Q: What does DFT (PBEsol) give for Al5In2As4P3 (No. 160) (remark: without LO-TO splitting)?
A: The highest zone-center phonon frequency is 441 cm⁻¹.

Task: estimate the r2SCAN meta-GGA result for defect chalcopyrite Al2ZnTe4.
Answer: energy relative to the P-42m structure -8.63 meV/atom

Q: What does PBEsol+DMFT give for MnIr3Al2 (P-3m1)?
A: The largest lasting moment of a d shell in the paramagnet is 3.713 μB and the largest instantaneous moment of a d shell is 3.853 μB.

Q: What does PET-MAD-S 1.6 (machine-learned potential) give for Lu2BiSbO6 (R3) (+1% biaxial strain in the (0001) plane)?
A: The volume is 16.3 Å³ per atom.

Task: estimate the r2SCAN meta-GGA result for SnO2 (Pbca) (+1.5% biaxial strain in the (001) plane).
Answer: volume 11.1 Å³ per atom
Experiment gives unstrained SnO2 (P42/mnm) a volume of 11.92 Å³/atom (diffraction).

Q: What does PBEsol+SOC give for La4P3Sb (No. 65)?
A: The density of states within about 0.2 eV of the Fermi level is 0.134 states/eV per atom.

Q: What does DFT (PBEsol) give for Ti4BN3 (Pm-3m)?
A: The volume is 9.7 Å³ per atom.

Task: estimate the PET-OMAD-S (machine-learned potential) result for InLuS2 (No. 160).
Answer: formation energy -1.28 eV per atom

Q: What does TASK give for AlSiSe (No. 166)?
A: The hole mass (harmonic mean over directions) is 0.489 m_e.

Q: What does DFT (PBEsol) give for BiLuO3 (No. 148)?
A: The lowest optical phonon at the zone centre (negative if imaginary) is 96.40 cm⁻¹, the mean electronic relative permittivity is 5.628, the long-wavelength refractive index (mean over directions) is 2.372 and the birefringence (extraordinary less ordinary index) is -0.063.

Task: estimate the r2SCAN meta-GGA result for Sr2LiNa3O4 (No. 8) (+2% biaxial strain in the (100) plane, other dimensions held).
Answer: calculated smallest direct gap 3.331 eV

Task: estimate the EV93 result for InPO2S2 (No. 1) (remark: doubtful).
Answer: mean electron effective mass 0.65 electron masses

Task: estimate the r2SCAN meta-GGA result for GaNiHf2 (No. 123).
Answer: resistivity at 300 K 64.4 μΩ cm

Task: estimate the r2SCAN+D3(BJ) result for CdLiNaO2 (No. 12).
Answer: formation energy -1.54 eV per atom

Q: What does r2SCAN meta-GGA give for Fe2Pt5Ni (No. 139)?
A: The lattice constant a is 5.480 Å, the lattice constant c is 7.557 Å, the density is 16.77 g/cm³, the mean distance to the nearest neighbour is 2.706 Å, the shortest distance from Ni to its first shell of neighbours is 2.706 Å and the longest distance from Ni to its first shell of neighbours is 2.740 Å.

Q: What does DFT-LDA give for NiPtFe (No. 107)?
A: The net magnetic moment is 1.17 μB per atom.

Q: What does HSEsol give for RhTi3 (No. 225) (remark: not the ground state)?
A: The elastic constant C44 is 66.63 GPa, the largest spin moment on one atom is 1.557 μB, the Poisson's ratio (Hill average) is 0.294, the longitudinal speed of sound in a polycrystal is 6.343 km/s, the transverse speed of sound in a polycrystal is 3.427 km/s and the elastic Debye temperature is 458.9 K.

Task: estimate the HSE06 hybrid DFT result for Cu2HgSiS4 (I-42m).
Answer: formation energy -0.53 eV per atom

Task: estimate the MACE-MPA-0 (machine-learned potential) result for Zn6ZrO8 (Fm-3m).
Answer: longitudinal speed of sound in a polycrystal 5.679 km/s, transverse speed of sound in a polycrystal 2.705 km/s and elastic Debye temperature 404.1 K

Q: What does r2SCAN meta-GGA give for Al4InP5 (No. 119)?
A: The lattice constant a is 3.930 Å, the lattice constant c is 27.84 Å, the density is 2.917 g/cm³ and the mean distance to the nearest neighbour is 2.393 Å.

Q: What does PET-OMat-S (machine-learned potential) give for RuNb5 (No. 65)?
A: The volume is 17.5 Å³ per atom.

Task: estimate the r2SCAN meta-GGA result for ZnCdTl2F6 (No. 123) (+1.2% biaxial strain in the (001) plane).
Answer: calculated band gap 4.31 eV

Q: What does rSCAN give for AlPt2 (No. 225) (on the lattice of Au2Al)?
A: The density of states within about 0.2 eV of the Fermi level is 0.305 states/eV per atom and the mean Fermi velocity is 9.832 10⁵ m/s.

Task: estimate the HSE06 hybrid DFT result for Al5Ir4W (No. 123).
Answer: calculated band gap 0.00 eV